DFT results

| Formula | Space group | System | Method | Remark | Result | experiment |
|---|---|---|---|---|---|---|
| cubic boron nitride | - | In-for-B substitution (InB), 1 in 27 | PBEsol | - | calculated widest gap near the Fermi level 3.805 eV; calculated gap between filled and empty levels 3.805 eV | undoped BN (zincblende, F-43m): band gap 6.2 eV (298 K) |
| NbLaBa$_2$O$_6$ | No. 12 | - | DSH | - | calculated widest gap near the Fermi level 5.756 eV; calculated gap between filled and empty levels 5.756 eV | - |
| ilmenite-type zinc metatitanate | - | Ir-for-Ti substitution (IrTi), 12.5% Ir | N12 | - | calculated widest gap near the Fermi level 1.552 eV; calculated gap between filled and empty levels 0.000 eV | undoped ZnTiO3 (R-3): band gap 3.1 eV |
| caesium calcium iodide | No. 167 | - | r²SCAN+rVV10 | - | calculated widest gap near the Fermi level 4.334 eV; calculated gap between filled and empty levels 4.334 eV | - |
| SnPtLaLi | No. 216 | - | AM05 | - | calculated widest gap near the Fermi level 0.644 eV; calculated gap between filled and empty levels 0.644 eV | - |
| HgTi$_2$Br$_4$ | No. 12 | - | TPSSh | doubtful | calculated widest gap near the Fermi level 0.702 eV; calculated gap between filled and empty levels 0.702 eV | - |
| CdCr2S4 | I41/amd | - | r²SCANh | - | calculated widest gap near the Fermi level 1.980 eV; calculated gap between filled and empty levels 1.980 eV; largest spin moment on one atom 3.111 μB | CdCr2S4 (normal cubic spinel, Fd-3m): ordered moment 3 μB (single crystal, for Cr, 2 K, SQUID magnetometry); CdCr2S4 (spinel, Fd-3m): optical gap 1.6 eV (298 K) |
| β-cristobalite SiO2 | I-42d | - | HSE06 | - | calculated widest gap near the Fermi level 7.596 eV; calculated gap between filled and empty levels 7.596 eV | SiO2 (α-quartz, P3121): band gap 8.9 eV |
| C$_2$NH$_8$Br | No. 11 | Cl-for-Br substitution (ClBr), 1 in 4 | DD-RSH-CAM | - | calculated widest gap near the Fermi level 8.385 eV; calculated gap between filled and empty levels 8.385 eV | - |
| scheelite-type barium tungsten oxide | No. 88 | - | TASK | - | calculated widest gap near the Fermi level 5.776 eV; calculated gap between filled and empty levels 5.776 eV | - |
| TiMg$_2$SiN$_4$ | No. 31 | neutral Si vacancy (VSi), 32-atom cell | HSE06 | - | calculated widest gap near the Fermi level 1.777 eV; calculated gap between filled and empty levels 0.867 eV; net spin moment of the cell 4 μB; largest spin moment on one atom 0.657 μB | - |
| Sn$_2$ZrSe$_6$ | - | neutral antisite Zr on the Sn sublattice (ZrSn) in a sheet, 36-atom cell | HSEsol | - | calculated widest gap near the Fermi level 0.927 eV; calculated gap between filled and empty levels 0.927 eV | - |
| Sn$_3$Ge$_2$SiN$_8$ | No. 8 | - | vdW-DF2 | - | calculated widest gap near the Fermi level 0.686 eV; calculated gap between filled and empty levels 0.686 eV | - |
| PoSbBr | No. 156 | - | HSE06+D3(BJ) | - | calculated widest gap near the Fermi level 0.780 eV; calculated gap between filled and empty levels 0.780 eV | - |
| In2SiO5 | P-1 | Ga substituting for In (site 4 of 4), 1 in 8 | DD-PBE0 | - | calculated widest gap near the Fermi level 5.351 eV; calculated gap between filled and empty levels 5.351 eV | - |
| zinc aluminate spinel | - | Mo-for-Al substitution (MoAl), 1 in 8 | HSE06 | - | calculated widest gap near the Fermi level 2.856 eV; calculated gap between filled and empty levels 2.856 eV; net spin moment of the cell 3 μB; largest spin moment on one atom 1.923 μB | - |
| barium pentatitanate | No. 14 | neutral O vacancy (VO) (site 11 of 11), 68-atom cell | r2SCAN | - | calculated widest gap near the Fermi level 2.483 eV; calculated gap between filled and empty levels 0.562 eV | - |
| GaCo$_2$AgF$_8$ | No. 65 | neutral antisite Ga on the Co sublattice (GaCo), 24-atom cell | r2SCAN | not the ground state; doubtful | calculated widest gap near the Fermi level 0.466 eV | - |
| Na$_3$TeH | No. 221 | - | HSE06 | - | calculated widest gap near the Fermi level 3.533 eV; calculated gap between filled and empty levels 3.533 eV | - |
| BaP$_3$ | No. 12 | - | DD-r²SCANH | - | calculated widest gap near the Fermi level 1.343 eV; calculated gap between filled and empty levels 1.343 eV | - |
| VAgK$_2$S$_4$ | No. 15 | neutral antisite K on the Ag sublattice (K$_{\mathrm{Ag}}$), 32-atom cell | PBEsol | doubtful: it relaxed to a cell whose proportions differ from the given one's by over 8% | calculated widest gap near the Fermi level 1.115 eV; calculated gap between filled and empty levels 1.115 eV | - |
| AuCs$_2$As | No. 63 | - | PBEsol | - | calculated widest gap near the Fermi level 0.732 eV; calculated gap between filled and empty levels 0.732 eV | - |
| ULi$_4$O$_5$ | No. 87 | - | HSE06 | - | calculated widest gap near the Fermi level 4.031 eV; calculated gap between filled and empty levels 4.031 eV | - |
| Hg$_3$Cd$_3$MgS$_7$ | No. 1 | - | HSE06 | - | calculated widest gap near the Fermi level 1.421 eV; calculated gap between filled and empty levels 1.421 eV | - |
| ordered Ge$_{0.75}$Si$_{0.25}$ | No. 51 | C-for-Ge substitution (CGe) (site 1 of 3), 1 in 24 | DD-RSH-CAM | - | calculated widest gap near the Fermi level 0.379 eV; calculated gap between filled and empty levels 0.379 eV | - |
| ZnCd$_2$Mg$_2$S$_5$ | No. 8 | - | B3PW91 | - | calculated widest gap near the Fermi level 3.427 eV; calculated gap between filled and empty levels 3.427 eV | - |
| K$_6$O$_2$ClBr | No. 65 | neutral He interstitial (He$_{\mathrm{i}}$), 30-atom cell | M06 | - | calculated widest gap near the Fermi level 2.907 eV; calculated gap between filled and empty levels 2.907 eV | - |
| chalcopyrite magnesium germanium diphosphide | - | Rh-for-Mg substitution (RhMg), 1 in 8 | MGGAC | - | calculated widest gap near the Fermi level 0.587 eV; calculated gap between filled and empty levels 0.000 eV | undoped MgGeP2 (sphalerite, F-43m): band gap 2.0 eV |
| stibnite diantimony trisulfide | No. 62 | In-for-Sb substitution (InSb) (5-fold site), 1 in 16 | r²SCAN+D3(BJ) | - | calculated widest gap near the Fermi level 1.371 eV; calculated gap between filled and empty levels 1.371 eV | undoped Sb2S3 (antimonite, Pnma): band gap 1.7 eV |
| Al$_4$Ga$_3$As$_7$ | No. 146 | neutral As vacancy (VAs) (site 2 of 3), 28-atom cell | PBEsol | - | calculated widest gap near the Fermi level 0.777 eV; calculated gap between filled and empty levels 0.000 eV | - |
| BaSbAsO$_6$ | No. 149 | neutral H interstitial (H$_{\mathrm{i}}$), 27-atom cell | r²SCAN+D4 | - | calculated widest gap near the Fermi level 2.128 eV; calculated gap between filled and empty levels 0.865 eV | - |
| beta-silyl rubidium | - | - | HSE06 | - | calculated widest gap near the Fermi level 2.815 eV; calculated gap between filled and empty levels 2.815 eV | - |